First-principles data

When Ni6Ca4SO16 (Fmm2, #42) is calculated with DFT (r2SCAN), the largest spin moment on one atom is 1.860 μB.

We ran DFT (r2SCAN) on TaN (P63/mmc, #194) and found that its lattice constant a is 2.952 Å, its lattice constant c is 5.645 Å, its density is 15.20 g/cm³, its mean distance to the nearest neighbour is 2.213 Å, its shortest distance from N to its first shell of neighbours is 2.213 Å and its longest distance from N to its first shell of neighbours is 2.213 Å. When TaN (P63/mmc) is measured, a = 3.048, c = 4.918 Å (diffraction). When TaN (hexagonal, P-62m) is measured, the density is 14.1 g/cm³ (directly measured, not X-ray density).

We ran AM05 on Co3GaN (Pm-3m) and found that its volume is 10.1 Å³ per atom.

When cubic NiO (-0.75% biaxial strain in the (001) plane) is calculated with DFT (LDA) (remark: not the ground state), the density of states within about 0.2 eV of the Fermi level is 0.943 states/eV per atom, the mean Fermi velocity is 4.141 10⁵ m/s and the largest spin moment on one atom is 0.001 μB. Experimentally, unstrained NiO (rocksalt (cubic), antiferromagnetic, Fm-3m) has an ordered moment of 1.77 μB (for Ni).

We ran hybrid DFT (HSE06) on MoW3O12 (Pmm2, #25) (+1.6% biaxial strain in the (001) plane) and found that its calculated band gap is 1.39 eV.

We ran PET-MAD-S 1.6 (machine-learned potential) on PbGe7 (Pmm2, #25) and found that its lowest optical phonon at the zone centre (negative if imaginary) is 44.14 cm⁻¹.

We ran DFT-PBEsol on alpha-Sn2P2O7 (-1.5% biaxial strain in the (001) plane) and found that its longest distance from Sn to its first shell of neighbours is 2.256 Å and its strain normal to the (001) plane is 0.561 %.

We ran DFT-PBEsol on In2VPO8 (Amm2) (+1.2% biaxial strain in the (001) plane) and found that its hole mass (harmonic mean over directions) is 1.640 m_e, its energy relative to the unstrained cell is 2.035 meV/atom and its mean in-plane stress, positive in tension is 2.350 GPa.

We ran GFN1-xTB (tight binding) on Nb3ReS4Se4 (P3m1) (-2% biaxial strain in the (0001) plane) (remark: doubtful: it relaxed to a cell whose proportions differ from the given one's by over 8%) and found that its volume is 16.5 Å³ per atom.

We ran DFT-PBEsol on Cd3ZnTe2Se2 (Amm2) (-1.2% uniaxial strain along [001]) and found that its volume is 29.5 Å³ per atom.

When cubic SrF2 (Fm-3m, #225) (+1.6% biaxial strain in the (110) plane) is calculated with PBE+D3(BJ), the energy relative to the unstrained cell is 3.467 meV/atom and the mean in-plane stress, positive in tension is 2.057 GPa.

When Cd2BaP2 (P-3m1, #164) is calculated with DFT-PBE, the lattice constant a is 4.451 Å, the lattice constant c is 7.600 Å, the density is 5.401 g/cm³, the mean distance to the nearest neighbour is 2.804 Å, the shortest distance from Ba to its first shell of neighbours is 3.265 Å and the longest distance from Ba to its first shell of neighbours is 3.265 Å. Experimentally, it has a = 4.402 Å (powder, Guinier X-ray diffraction).